{"formula": "Cu2CdGeSTe3", "sg": "Cm", "case": "I substituting for Te (site 1 of 2), 1 in 12", "xc": "r2SCAN meta-GGA", "unit-cell edge length a [Å]": 8.582, "unit-cell parameter b [Å]": 8.532, "lattice parameter c [Å]": 7.141, "average distance from the dopant site to its 4 nearest neighbors [Å]": 2.896, "change in cell volume per atom [%]": 1.607}
{"formula": "NbRhNi", "sg": "#38", "xc": "r2SCAN meta-GGA", "unit-cell edge length a [Å]": 3.894, "unit-cell parameter b [Å]": 3.587, "lattice parameter c [Å]": 12.05, "mass per unit volume [g cm⁻³]": 10.04, "mean nearest-neighbor separation [Å]": 2.621, "smallest interatomic separation [Å]": 2.584}
{"formula": "ScIn₄GaN₆", "sg": "#8", "case": "C atom occupying a N lattice site (site 5 of 6), 1-in-18 replacement", "xc": "r2SCAN meta-GGA", "unit-cell edge length a [Å]": 12.68, "unit-cell parameter b [Å]": 3.489, "lattice parameter c [Å]": 8.246, "average distance from the dopant site to its 4 nearest neighbors [Å]": 2.155, "change in cell volume per atom [%]": 0.616}
{"formula": "ordered Mg₀.₂Hg₀.₈Te", "sg": "#8", "xc": "r2SCAN meta-GGA", "unit-cell edge length a [Å]": 15.36, "unit-cell parameter b [Å]": 4.650, "lattice parameter c [Å]": 11.33}
{"formula": "HfSnSSe₃", "sg": "#1", "case": "Br atom occupying a Se lattice site (site 2 of 3), 1-in-18 replacement", "xc": "rVV10", "unit-cell edge length a [Å]": 6.638, "unit-cell parameter b [Å]": 7.295, "lattice parameter c [Å]": 7.215, "average distance from the dopant site to its 3 nearest neighbors [Å]": 2.988, "change in cell volume per atom [%]": 0.688}
{"formula": "PtPd₃In₄", "sg": "#146", "xc": "r2SCAN meta-GGA", "unit-cell edge length a [Å]": 7.414, "lattice parameter c [Å]": 9.018}
{"formula": "Sc2C", "sg": "P-3m1", "case": "Pb substituting for Sc, 1 in 18", "xc": "r2SCAN meta-GGA", "unit-cell edge length a [Å]": 3.333, "lattice parameter c [Å]": 5.610, "average distance from the dopant site to its 3 nearest neighbors [Å]": 2.668, "change in cell volume per atom [%]": -0.285}
{"formula": "GeBi₄Te₇", "sg": "#164", "xc": "r²SCAN+rVV10", "unit-cell edge length a [Å]": 4.360, "lattice parameter c [Å]": 24.41, "lab value": "a = 4.36, c = 23.92 Å (powder XRD)"}
{"formula": "In₂Ga₄AlSb₇", "sg": "#44", "case": "Se atom occupying a Sb lattice site (next to 1 Ga and 3 In), 1-in-14 replacement", "xc": "r2SCAN meta-GGA", "unit-cell edge length a [Å]": 4.422, "unit-cell parameter b [Å]": 31.03, "lattice parameter c [Å]": 6.250, "average distance from the dopant site to its 4 nearest neighbors [Å]": 2.724, "change in cell volume per atom [%]": -0.051}
{"formula": "Ta₁₂S₂₃Br", "sg": "#157", "xc": "r²SCAN+D3(BJ)", "unit-cell edge length a [Å]": 5.806, "lattice parameter c [Å]": 23.91}
{"formula": "SnF3", "sg": "C2/c", "xc": "DFT (PBEsol)", "unit-cell edge length a [Å]": 10.26, "unit-cell parameter b [Å]": 5.398, "lattice parameter c [Å]": 10.41}
{"formula": "purple gold (AuAl₂)", "case": "Sn atom occupying an Au lattice site, 12.5% Sn-doped", "xc": "r2SCAN meta-GGA", "unit-cell edge length a [Å]": 6.059, "average distance from the dopant site to its 8 nearest neighbors [Å]": 2.810, "change in cell volume per atom [%]": 2.454}
{"formula": "4H-silver", "sg": "#194", "case": "Si at a substitutional site (site 1 of 2), 1-in-36 replacement", "xc": "r2SCAN meta-GGA", "unit-cell edge length a [Å]": 2.902, "lattice parameter c [Å]": 9.445, "average distance from the dopant site to its 12 nearest neighbors [Å]": 2.877, "change in cell volume per atom [%]": -0.572}
{"formula": "ilmenite-type nickel titanate", "case": "Hf atom occupying a Ni lattice site, 1-in-8 replacement", "xc": "r2SCAN meta-GGA", "remark": "not the ground state", "unit-cell edge length a [Å]": 5.049, "lattice parameter c [Å]": 13.89, "average distance from the dopant site to its 6 nearest neighbors [Å]": 2.084, "change in cell volume per atom [%]": 2.239}
{"formula": "SnGe₂STe₂", "sg": "#6", "case": "P atom occupying a S lattice site (next to 4 Ge and 2 Sn), 1-in-4 replacement", "xc": "r2SCAN meta-GGA", "unit-cell edge length a [Å]": 7.300, "unit-cell parameter b [Å]": 4.073, "lattice parameter c [Å]": 11.00, "average distance from the dopant site to its 6 nearest neighbors [Å]": 2.794, "change in cell volume per atom [%]": -4.659}
{"formula": "TiRu₃Al₂", "sg": "#123", "xc": "r2SCAN meta-GGA", "unit-cell edge length a [Å]": 3.025, "lattice parameter c [Å]": 8.956}
{"formula": "beta-yttrium disilicate", "sg": "#12", "case": "Sc atom occupying an Y lattice site, 16.7% Sc-doped", "xc": "HSE06 hybrid DFT", "unit-cell edge length a [Å]": 6.806, "unit-cell parameter b [Å]": 8.900, "lattice parameter c [Å]": 4.720, "average distance from the dopant site to its 6 nearest neighbors [Å]": 2.129, "change in cell volume per atom [%]": -2.277}
{"formula": "thortveitite-type indium disilicate", "case": "Te atom occupying an In lattice site, 1-in-10 replacement", "xc": "r2SCAN meta-GGA", "unit-cell edge length a [Å]": 6.731, "unit-cell parameter b [Å]": 8.667, "lattice parameter c [Å]": 4.680, "change in cell volume per atom [%]": 0.876}
{"formula": "Mn₂Pd₃", "sg": "#139", "xc": "r2SCAN meta-GGA", "remark": "not the ground state", "unit-cell edge length a [Å]": 3.064, "lattice parameter c [Å]": 16.01, "mass per unit volume [g cm⁻³]": 9.482, "mean nearest-neighbor separation [Å]": 2.642, "smallest interatomic separation [Å]": 2.626}
{"formula": "InGaTe2", "case": "Ni substituting for In in a sheet, 1 in 9", "xc": "r2SCAN meta-GGA", "unit-cell edge length a [Å]": 4.197, "thickness between the outermost atoms [Å]": 5.351, "average distance from the dopant site to its 4 nearest neighbors [Å]": 2.451, "change in the in-plane area per atom [%]": -0.561}
{"formula": "wurtzite-derived Mg₂PN₃", "case": "Na atom occupying a Mg lattice site, 1-in-16 replacement", "xc": "r2SCAN meta-GGA", "unit-cell edge length a [Å]": 9.772, "unit-cell parameter b [Å]": 5.686, "lattice parameter c [Å]": 4.704, "average distance from the dopant site to its 4 nearest neighbors [Å]": 2.275, "change in cell volume per atom [%]": 1.004}
{"formula": "CaV₂O₅", "sg": "#11", "case": "Pb atom occupying a vanadium lattice site, 1-in-8 replacement", "xc": "HSE06 hybrid DFT", "unit-cell edge length a [Å]": 5.133, "unit-cell parameter b [Å]": 3.621, "lattice parameter c [Å]": 11.36, "mean shortest interatomic distance from the doping site [Å]": 2.175, "change in cell volume per atom [%]": 4.153}
{"formula": "Ti₃B₄", "sg": "#12", "case": "Sn atom occupying a Ti lattice site (7-fold site), 1-in-15 replacement", "xc": "r2SCAN meta-GGA", "unit-cell edge length a [Å]": 4.459, "unit-cell parameter b [Å]": 13.83, "lattice parameter c [Å]": 3.035, "average distance from the dopant site to its 7 nearest neighbors [Å]": 2.498, "change in cell volume per atom [%]": 1.247}
{"formula": "ordered ZnS₀.₄Se₀.₆", "sg": "#8", "case": "Fe atom occupying a Zn lattice site (site 3 of 3), 1-in-15 replacement", "xc": "r2SCAN meta-GGA", "unit-cell edge length a [Å]": 6.811, "unit-cell parameter b [Å]": 19.63, "lattice parameter c [Å]": 3.920, "average distance from the dopant site to its 4 nearest neighbors [Å]": 2.420, "change in cell volume per atom [%]": 0.087}